Simulation summary

Task: estimate the DFT-PBEsol result for Hf2Co2Pt (P4/mbm).
Answer: volume 15 Å³/atom

Q: What does PET-MAD-S 1.6 (machine-learned potential) give for Hf3Zr3PtSb2 (P-62m, No. 189)?
A: The shear modulus (Hill average) is 54.37 GPa, the Young's modulus (Hill average) is 140.8 GPa, the elastic constant C11 is 195.2 GPa, the elastic constant C12 is 80.42 GPa, the elastic constant C13 is 86.77 GPa and the elastic constant C33 is 141.2 GPa.

Q: What does DFT-PBEsol give for Sc3Mn2Ag (P4/mmm, No. 123)?
A: The bulk modulus is 87 GPa.

Q: What does DFT-r2SCAN give for Ti6Co5Fe (Immm)?
A: The magnetic moment is 0.4 μB/atom.

Task: estimate the DFT-HSE06 result for Co3NiAl2 (Cm) (+1.6% biaxial strain in the (100) plane).
Answer: density of states within about 0.2 eV of the Fermi level 0.256 states/eV per atom, spin polarisation near the Fermi level -15.78 % and largest spin moment on one atom 1.791 μB

Q: What does r²SCAN+rVV10 give for SnTaSe4 (C2/m)?
A: The density of states within about 0.2 eV of the Fermi level is 0.386 states/eV per atom.

Task: estimate the PBEsol+SOC result for ReNi2Pd2Cu3 (P4mm, No. 99).
Answer: magnetic moment 0.1 μB/atom

Task: estimate the DFT-r2SCAN result for rhombohedral LaAlO3.
Answer: volume 11 Å³/atom
Experimentally, it has a volume of 11.05 Å³/atom (diffraction).

Q: What does r²SCAN+D3(BJ) give for CIN (Pmmn, No. 59) (remark: doubtful: it relaxed to a cell whose proportions differ from the given one's by over 8%)?
A: The calculated band gap is 4.3 eV.

Q: What does DFT-r2SCAN give for Ga3B3As4Sb2 (P3m1, No. 156)?
A: The density is 5.470 g/cm³, the mean distance to the nearest neighbour is 2.286 Å, the lattice constant a is 3.808 Å and the mean distance from the Ga site to its 4 nearest neighbours is 2.425 Å.

Task: estimate the PET-OMat-S (machine-learned potential) result for Ru2Ir9Co (P4/mmm, No. 123) (biaxial ε∥ = -1.2%, (001) plane).
Answer: energy relative to the unstrained cell 7.343 meV/atom and mean in-plane stress, positive in tension -7.150 GPa

Task: estimate the DFT (LDA) result for CdCuZn2Se4 (I-42m, No. 121) (cell parameters taken from MgCuZn2Se4).
Answer: density of states within about 0.2 eV of the Fermi level 0.533 states/eV per atom

Q: What does DD-PBE0 give for Na2SrBe2F8 (R-3m, No. 166) (applied [11-20]–[1-100] shear of +1.2%)?
A: The calculated smallest direct gap is 13.19 eV.

Q: What does WC give for Ga2AlP3 (Cm) (at 2 GPa)?
A: The hole mass (harmonic mean over directions) is 0.314 m_e.

Task: estimate the r²SCAN+D3(BJ) result for C10H6B2F4N4 (C2/m, No. 12) (at a pressure of 6 GPa).
Answer: lowest optical phonon at the zone centre (negative if imaginary) 101.4 cm⁻¹

Task: estimate the DFT-r2SCAN result for Mg3ZnSeTe3 (P3m1).
Answer: formation energy -1.0 eV/atom

Q: What does PBEsol+DMFT give for VSn2PtS8 (P2/m) (-3.6% uniaxial strain along [100], other dimensions held)?
A: The largest lasting moment of a d shell in the paramagnet is 0.972 μB, the largest instantaneous moment of a d shell is 1.924 μB and the mass enhancement of the quasiparticles is 1.956.

Q: What does optPBE-vdW give for InGaBi2 (I-42d) (remark: doubtful: it includes the strain energy of another functional's geometry)?
A: The formation energy is 0.0 eV/atom.

Q: What does DFT (LDA) give for Ag3CuRu2 (Amm2, No. 38) (biaxial ε∥ = +0.75%, (001) plane)?
A: The magnetic moment is 0.0 μB/atom.

Q: What does r²SCAN+SOC give for Pt4Zn3Al (I4/mmm)?
A: The density of states within about 0.2 eV of the Fermi level is 0.202 states/eV per atom.

Task: estimate the SevenNet-0 (machine-learned potential) result for Sc2NiAg (P4/mmm, No. 123).
Answer: elastic constant C44 20.98 GPa, Poisson's ratio (Hill average) 0.385, longitudinal speed of sound in a polycrystal 4.364 km/s, transverse speed of sound in a polycrystal 1.885 km/s and elastic Debye temperature 241.0 K

Task: estimate the MACE-MPA-0 (machine-learned potential) result for Ni12AlSi3 (P4/mmm, No. 123).
Answer: lowest optical phonon at the zone centre (negative if imaginary) 87.51 cm⁻¹

Task: estimate the vdW-DF result for V2Se3 (P-31c, No. 163) (cell parameters taken from Cr2Se3).
Answer: density of states within about 0.4 eV of the Fermi level 0.796 states/eV per atom, spin polarisation near the Fermi level 94.33 % and largest spin moment on one atom 2.069 μB

Q: What does DFT-r2SCAN give for Pb4GeS2Se3 (R-3m)?
A: The volume is 27 Å³/atom.

Q: What does OFR2 give for Ba3Al2Ge2 (Immm, No. 71)?
A: The formation energy is -0.6 eV/atom.

Task: estimate the DFT-r2SCAN result for Mg2ZrTiO6 (R3, No. 146) (biaxial ε∥ = -2.4%, (11-20) plane) (remark: doubtful).
Answer: electron effective mass 4.69 m_e

Q: What does PBEsol+DMFT give for LaCoO3 (Imma, No. 74)?
A: The largest lasting moment of a d shell in the paramagnet is 1.733 μB and the largest instantaneous moment of a d shell is 2.093 μB.

Task: estimate the DFT-PBEsol result for Ba2UAu2S5 (C2/m, No. 12).
Answer: formation energy -1.3 eV/atom

Task: estimate the r²SCAN+D3(BJ) result for SnF4 (C2/c, No. 15) (at a pressure of 4 GPa) (remark: without LO-TO splitting).
Answer: highest zone-center phonon 561 cm-1

Task: estimate the DFT-HSE06 result for Zr2Sn (P6_3/mmc, No. 194).
Answer: bulk modulus 116 GPa

Q: What does PET-OMat-S (machine-learned potential) give for wakefieldite (YVO4) (biaxial ε∥ = -1%, (100) plane)?
A: The energy relative to the unstrained cell is 2.616 meV/atom and the mean in-plane stress, positive in tension is -3.117 GPa.

Task: estimate the DFT-r2SCAN result for K3BP2 (C2/c, No. 15).
Answer: hole mass (harmonic mean over directions) 1.200 m_e